DFT results

crystal & symmetry & case & theory & result & measured \\
\hline
chalcopyrite lithium indium ditelluride & - & - & PBEsol & shear modulus (Hill average) 10.33 GPa; Young's modulus (Hill average) 27.38 GPa; elastic constant C11 33.38 GPa; elastic constant C12 19.96 GPa; elastic constant C13 22.86 GPa; elastic constant C33 38.34 GPa & - \\
wurtzite magnesium monosulfide & - & - & PBEsol & density 2.079 g/cm³; mean distance to the nearest neighbour 2.444 Å; lattice constant a 4.025 Å; lattice constant c 6.416 Å; mean distance from the Mg site to its 4 nearest neighbours 2.446 Å & MgS (Fm-3m): density = 2.68 g/cm³ (pycnometry) \\
GeSiC$_2$ & P$\bar{4}$m2 & +0.5% uniaxial strain along [001] & HSE06@PBE & calculated smallest direct gap 2.670 eV & - \\
perovskite potassium metatantalate & - & at 15 GPa & PET-OMat-S (machine-learned potential) & volume 12.2 Å³ per atom & KTaO3 (Pm-3m) at ambient pressure: volume = 12.69 Å³/atom (298 K, diffraction) \\